Calculated properties

cubic Laves phase NbCo2, Pt incorporated on the Nb sublattice, 1 of 8 replaced; r2SCAN; density of states within about 0.4 eV of the Fermi level 1.061 states/eV per atom; spin polarisation near the Fermi level -16.02 %; net spin moment of the cell 28.2 μB; largest spin moment on one atom 1.883 μB
Sc6BSe5 (C2/m), Br incorporated on the Se sublattice (site 3 of 3), 1 of 15 replaced; r2SCAN+rVV10; density of states within about 0.4 eV of the Fermi level 0.440 states/eV per atom
Hf6C5 (R-3m), neutral Hf vacancy defect (site 3 of 3), 33-atom supercell; r2SCAN+SOC; density of states within about 0.4 eV of the Fermi level 0.319 states/eV per atom
full-Heusler MnCo2Al, Cu incorporated on the Co sublattice, x_Cu = 25%; PBEsol; density of states within about 0.4 eV of the Fermi level 0.607 states/eV per atom; spin polarisation near the Fermi level 26.47 %; net spin moment of the cell 8.425 μB; largest spin moment on one atom 2.847 μB
hexagonal MnCoGe, Fe incorporated on the Mn sublattice, x_Fe = 25%; r2SCAN; density of states within about 0.4 eV of the Fermi level 0.511 states/eV per atom; spin polarisation near the Fermi level -21.16 %; net spin moment of the cell 16.48 μB; largest spin moment on one atom 3.654 μB
Ir2Ni (Pnma); HSE06; density of states within about 0.4 eV of the Fermi level 0.909 states/eV per atom
CuAl3 (P-3m1); HSE12s; density of states within about 0.4 eV of the Fermi level 0.286 states/eV per atom
Sn3SiGe4 (Amm2), neutral Sn vacancy (next to 2 Ge, 1 Si and 1 Sn), 32-atom cell; HSE12s (remark: doubtful: a label or description may not fit the structure that was computed); density of states within about 0.4 eV of the Fermi level 0.175 states/eV per atom
TaCu3Zn2 (P4/mmm); HSE06; density of states within about 0.4 eV of the Fermi level 0.323 states/eV per atom
LTO La2NiO4; HSE06 (remark: doubtful: it relaxed to a cell whose proportions differ from the given one's by over 8%); density of states within about 0.4 eV of the Fermi level 0.000 states/eV per atom; largest spin moment on one atom 1.725 μB; vs observed: ordered moment 1.7 μB (for Ni, roughly, by neutron diffraction)
CuPb2 (Fm-3m); r2SCAN+SOC (remark: doubtful); density of states within about 0.4 eV of the Fermi level 0.523 states/eV per atom
CaLaBi6 (P4/mmm); optPBE-vdW (remark: doubtful); density of states within about 0.4 eV of the Fermi level 0.615 states/eV per atom
Y2CoZn (Fm-3m); SG4; density of states within about 0.4 eV of the Fermi level 0.734 states/eV per atom
Ru2Ir9Co (P4/mmm), Rh incorporated on the Co sublattice, 1 of 4 replaced; vdW-DF2; density of states within about 0.4 eV of the Fermi level 0.960 states/eV per atom; spin polarisation near the Fermi level -0.29 %
AuSn3Sb (P1); HSE06; density of states within about 0.4 eV of the Fermi level 0.388 states/eV per atom
HfZrMoN3 (P6_3mc); r2SCAN+SOC; density of states within about 0.4 eV of the Fermi level 0.462 states/eV per atom